Computed values

Compound  Space group  System  measured  Method  Calculated band gap [eV]
AlAs  -  (110)-oriented slab, thickness ≈ 12 Å, P substituted for the outermost As  -  PBE0@PBE  2.34
AlGaScN3  Imm2, orthorhombic  (010) surface, t_film = 8.8 Å  -  DFT-HSE06  3.19
GaSBr  Pmmn, orthorhombic  nanosheet, 1 monolayer  -  HSE06@PBE  2.27
InBiSe3  R3m, rhombohedral  nanosheet, 3-layer slab  InBiSe3 (alloy, R-3m): band gap = 0.85 eV (film, optical)  HSE06@PBE  0.93